Formula  Symmetry  System  experimental value  Method  Remark  Result
Sn₂S₃Se  Cm  freestanding sheet, 2-layer slab  -  PBE+D3  doubtful  electron affinity (EA) 5.31 eV
LaLuO3  P21/m  (001) surface, 13.3 Å film  -  PBE  -  electron affinity (EA) 1.34 eV
Bi₂SbGaTe₆  Cm  freestanding sheet, 2-layer slab  -  rev-vdW-DF2  doubtful  electron affinity (EA) 4.98 eV
α-GeS  -  -  smallest direct gap 1.6 eV (single crystal, room-temperature absorption)  PBE0@PBE  -  calculated min. direct gap 2.412 eV
Ga₅AlN₆  Cm  neutral vacant gallium site (site 2 of 5), supercell of 36 atoms  -  PBEsol  -  largest local magnetic moment (spin contribution) 0.443 Bohr magnetons
Zn₂Al₅  C2/m  -  -  PBE  -  electronic DOS in a window of about ±0.2 eV centered on the Fermi energy 0.379 states/eV per atom
TiTaRu₂  P4/mmm  -  -  WC  doubtful: it includes the strain energy of another functional's geometry  enthalpy of formation -0.54 eV per atom
GaAl2As3  P3m1  neutral As vacancy (next to 3 Al and 1 Ga), 24-atom cell, from the pure elements  -  PET-OMat-S (machine-learned potential)  -  formation energy E_f 3.50 eV
Cd₃Hg₃S₃Te₂Se  P31m  -  -  PBE+D3(BJ)  doubtful: it includes the strain energy of another functional's geometry  CdHgSTe–CdHgSSe mixing energy (P3m1 endmembers as reference) -1.101 meV/atom
AgHF₂  R-3m  -  -  SevenNet-l3i5 (machine-learned potential)  -  average volume per atom 14.9 Å³/atom
D022 TiAl3  I4/mmm  (100) surface, 5.7 Å film  -  PBEsol  -  workfunction 4.41 eV
GaAlN₂ (1 0 0) surface  Pmn2₁  7.9 Å thin film  -  PBE  -  electron affinity (EA) 3.61 eV
Mg₃Sb₂P₄  P-43m  -  -  PBEsol  -  electronic DOS in a window of about ±0.4 eV centered on the Fermi energy 0.245 states/eV per atom
ScAl₂InO₆  R3  neutral vacant aluminum site (site 1 of 2), supercell of 40 atoms  -  r2SCAN  -  net magnetic moment of the simulation cell (spin only) 3 Bohr magnetons; largest local magnetic moment (spin contribution) 0.509 Bohr magnetons
CdHgSSe (11-20) surface  R3m  8.5 Å thin film  -  LDA  -  electron affinity (EA) 4.75 eV
theta-Al₂O₃ (1 0 0) surface  -  11.5 Å thin film  Al2O3 (phase not stated): mean surface energy 0.905 J/m² (face)  PBE  doubtful: it includes the strain energy of another functional's geometry  surface formation energy 0.65 J/m2
H₆AlO₄Cl  C2/c  chlorine-site iodine, site fraction 1/4  -  HSE06@PBE  -  calculated largest gap near E_F 6.065 eV; calculated electronic gap between occupied and empty levels 6.065 eV
InSb  P3m1  neutral indium-on-antimony antisite defect, supercell of 36 atoms  -  LDA  -  largest local magnetic moment (spin contribution) 0.000 Bohr magnetons
Cs₄F₂ICl  P4/m  chlorine-site tellurium, site fraction 1/4  -  RPBE  -  net magnetic moment of the simulation cell (spin only) 1 Bohr magnetons; largest local magnetic moment (spin contribution) 0.753 Bohr magnetons
Ti₈C₅  R-3m  carbon-site oxygen (site 2 of 3), site fraction 1/20  -  AM05  -  electronic DOS in a window of about ±0.4 eV centered on the Fermi energy 0.467 states/eV per atom
wurtzite ZnO  P63mc  (10-10) surface, 11.4 Å film  bulk ZnO (P63mc): band gap 3.2 eV (bulk)  GLLB-SC  -  calculated min. direct gap 2.434 eV
AgCoGaO₃  Pmn2₁  -  -  PBE  -  net magnetic moment μ 0.52 μ_B/atom
AgCu (11-20) surface  R-3m  9.6 Å thin film  -  PBEsol  -  surface formation energy 1.28 J/m2
Ni  Fm-3m  -  saturation moment per atom 0.6 μB (fcc)  PBEsol  -  net magnetic moment μ 0.63 μ_B/atom